Calculated properties

## NiHgF₃ (space group Pm-3m)
r2SCAN results
average volume per atom: 13.0 Å³/atom

## ZnGa₆SiN₈ (space group P-42m)
PET-OMat-S (machine-learned potential) results
average volume per atom: 11.5 Å³/atom

## CsKF2 (space group P4/mmm)
PBE results
average volume per atom: 24.8 Å³/atom

## Sc₂CoZrO₆ (space group Fm-3m)
PBE results
average volume per atom: 11.5 Å³/atom

## HgZnSSe (space group P3m1)
Stillinger-Weber (force field) results
average volume per atom: 23.8 Å³/atom

## rhombohedral elemental antimony
MS2 results
average volume per atom: 29.3 Å³/atom
measured: volume 30.20 Å³/atom (diffraction)

## hexagonal GST-225, +1% strain applied along the [1-100] axis
rev-vdW-DF2 results
average volume per atom: 30.3 Å³/atom

## SnSSe (space group P6₃mc)
LDA results
average volume per atom: 22.1 Å³/atom

## WMo (space group Cmmm)
r2SCAN results
average volume per atom: 15.8 Å³/atom

## MnCo (space group Pm-3m), (111) plane strained biaxially by +1.5%
SCAN results
average volume per atom: 11.7 Å³/atom

## BiTe (bismuth monotelluride) (space group Fm-3m)
PBE results
average volume per atom: 34.4 Å³/atom
measured: volume 33.85 Å³/atom (diffraction)

## MgZn₃O₄ (space group P3m1), (10-10) plane strained biaxially by -0.75%
rigid-ion Morse (force field) results
average volume per atom: 11.7 Å³/atom

## cristobalite-type aluminum orthophosphate (space group I-4)
PBE results
average volume per atom: 16.1 Å³/atom
measured: AlPO4 (P3121): volume 12.89 Å³/atom (diffraction)

## Cs₄Sn₃S₃ (space group Fmm2)
r2SCAN results
average volume per atom: 41.4 Å³/atom

## mu-Ta₇Co₆
RPBE results
average volume per atom: 14.7 Å³/atom

## B2 nickel monoaluminide (space group Pm-3m), (111) plane strained biaxially by -0.8%
EAM (force field) results
average volume per atom: 11.2 Å³/atom
measured: unstrained NiAl (Pm-3m): volume 11.96 Å³/atom (diffraction)

## Ba2AlTaO6 (space group P4/mmm), -2% biaxial strain in the (001) plane
MACE-MPA-0 (machine-learned potential) results
average volume per atom: 13.2 Å³/atom

## Sn₃ZnO₄ (space group P-1)
r²SCAN+D3(BJ)-ATM results
average volume per atom: 17.1 Å³/atom

## WMoN3F3 (space group Cm)
rev-vdW-DF2 results
average volume per atom: 15.6 Å³/atom

## Zn₄Se₂TeS (space group Amm2)
SevenNet-0 (machine-learned potential) results
average volume per atom: 24.2 Å³/atom

## HfSiS4 (space group I-4m2), at 5 GPa
PBEsol results
average volume per atom: 20.8 Å³/atom

## Ti₃Nb₂Cu₅ (space group P3m1)
r2SCAN results
average volume per atom: 14.8 Å³/atom

## PtCu3As2 (space group P-4m2)
MACE-MPA-0 (machine-learned potential) results
average volume per atom: 15.2 Å³/atom

## B₂NP (space group Cmm2), at p = 1 GPa
GFN1-xTB (tight binding) results
average volume per atom: 12.2 Å³/atom